Computed values

Hg2Zn5S7 [No. 160] | DFT-r2SCAN | ρ 5.313 g cm⁻³ | average nearest-neighbor distance 2.369 Å | a 3.892 Å | unit-cell parameter c 68.09 Å | ⟨d⟩ from the Hg site to its 4 NNs 2.520 Å
H5AsCl2 [No. 44] | rev-vdW-DF2 | arithmetic mean of the Voigt and Reuss shear moduli 1.83 GPa | Young's modulus (Voigt–Reuss–Hill average) 5.21 GPa | Poisson's ratio (Voigt–Reuss–Hill average) 0.424
Cs2TlCl5 [No. 107] | DFT-r2SCAN | V/N 37.0 Å3/atom; vs lab value: Cs2TlCl5 (Pnma): volume 32.49 Å³/atom (diffraction)
magnesium acetylide [No. 136], -0.8% (001) biaxial strain | MS2 | theoretical direct gap E_g,dir 3.050 eV
Pt2NiPdS8 [No. 2] | rVV10 | density of electronic states g(E) within roughly 0.4 eV on either side of the Fermi level 0.322 states/eV per atom
La4Ir3Ge [No. 25], at p = 4.5 GPa | DFT-r2SCAN | a 4.125 Å | b-axis length 4.294 Å | unit-cell parameter c 10.67 Å | ρ 10.59 g cm⁻³ | average nearest-neighbor distance 2.810 Å | shortest bond length from Ge to its first coordination sphere 2.585 Å
ordered Cd0.5Mg0.5O [No. 36] | DFT-r2SCAN | theoretical direct gap E_g,dir 1.131 eV
TiCrPd4 [C2/m] | DFT-PBEsol (remark: not the ground state) | density of electronic states g(E) within roughly 0.2 eV on either side of the Fermi level 0.750 states/eV per atom | electron spin polarization in an energy window around E_F 7.12 % | arithmetic mean of the Voigt and Reuss shear moduli 69.72 GPa | Young's modulus (Voigt–Reuss–Hill average) 185.2 GPa | maximum local spin moment 2.523 Bohr magnetons | Poisson's ratio (Voigt–Reuss–Hill average) 0.328
BaAgAlF6 [No. 149], at p = 1.5 GPa | PET-MAD-S 1.6 (machine-learned potential) | V/N 15.8 Å3/atom
Co2AlSi [Fm-3m], spins ferromagnetic | HSEsol | elastic constant C44 133.8 GPa | maximum local spin moment 0.884 Bohr magnetons | Poisson's ratio (Voigt–Reuss–Hill average) 0.269 | speed of sound (longitudinal, polycrystalline) 7.551 km/s | transverse sound velocity v_t of the polycrystalline aggregate 4.244 km/s | Θ_D (elastic) 641.1 K
M'-yttrium tantalate | AM05 | orientationally averaged effective hole mass (harmonic average) 1.921 m0
SnGe5N8 [F-43m], on the lattice of SnSi5N8 | HSE06+BSE | n(589 nm) with excitonic effects 2.433